DFT results

| formula | space group | system | functional | remark | result | lab value |
|---|---|---|---|---|---|---|
| InGa3P2As2 | Amm2 | - | optB88-vdW | doubtful: the gap is so narrow that the bands may be crossed or inverted | calculated minimum direct band gap 0.069 eV | - |
| alpha-quartz GeO2 | P3121 | -3% biaxial strain in the (0001) plane | SG4 | - | calculated minimum direct band gap 3.513 eV | unstrained GeO2 (hexagonal, quartz type, P3121): band gap = 6.6 eV |
| Ba2ZnO2I2 | C2/m, no. 12 | - | hybrid DFT (HSE06) | - | calculated minimum direct band gap 4.771 eV | - |
| lanthanum fluoride selenide (LaSeF) | P4/nmm, no. 129 | at the lattice parameters of LaSF | B3PW91 | - | calculated minimum direct band gap 2.214 eV | unstrained LaSeF (P4/nmm): band gap = 2.3 eV (powder, diffuse reflectance) |
| Ce2N2Se | P-3m1, no. 164 | biaxially strained by -2% in the (0001) plane | r2SCAN+rVV10+SOC | - | calculated minimum direct band gap 1.161 eV | - |
| molybdenum dinitride (MoN2) | P6_3/mmc, no. 194 | [11-20] axis strained uniaxially by +2.4% | hybrid DFT (HSE06) | - | calculated minimum direct band gap 1.486 eV | - |
| LiHSe | Cc | +1.6% uniaxial strain along [001], other dimensions held | MN15 | - | calculated minimum direct band gap 4.979 eV; applied uniaxial stress (σ > 0 for tension) 0.475 GPa | - |
| HgBe3S2Se2 | Pmm2, no. 25 | +1.6% biaxial strain parallel to (001), zero out-of-plane strain | HISS | - | calculated minimum direct band gap 2.771 eV | - |
| magnesium germanium phosphide (MgGeP2) | P-4m2, no. 115 | - | hybrid DFT (HSE06) | - | calculated minimum direct band gap 1.060 eV | MgGeP2 (sphalerite, F-43m): band gap = 2.0 eV |
| chalcopyrite zinc silicon phosphide | I-42d, no. 122 | - | DD-r2SCANH | - | calculated minimum direct band gap 2.015 eV | smallest direct gap = 2.98 eV (chalcopyrite, A transition, pseudodirect material) |
| InGa2P3 | Cmc2_1, no. 36 | biaxially strained by +2.4% in the (100) plane | DSH | - | calculated minimum direct band gap 1.840 eV | - |
| w-aluminum nitride | - | [0001] axis strained uniaxially by -2% | DFT (r2SCAN) | - | calculated minimum direct band gap 4.899 eV | unstrained AlN (wurtzite, P63mc): band gap = 6.2 eV (300 K, direct) |
| beta-lead dioxide | P4_2/mnm, no. 136 | biaxially strained by -2.4% in the (100) plane | hybrid DFT (HSE06) | - | calculated minimum direct band gap 0.971 eV; strain energy 8.731 meV atom⁻¹; mean biaxial stress (tension positive) -4.351 GPa | - |
| GeAs2Te4 | R-3m | +1.2% biaxial strain in the (0001) plane | r2SCAN+rVV10+SOC | doubtful: the gap is so narrow that the bands may be crossed or inverted | calculated minimum direct band gap 0.274 eV | - |
| NaLi2AcP2 | P-3m1, no. 164 | biaxially strained by -3% in the (0001) plane | HISS+SOC | - | calculated minimum direct band gap 1.873 eV | - |
| HgAlSI | P3m1, no. 156 | - | hybrid DFT (HSE06) | - | calculated minimum direct band gap 1.511 eV | - |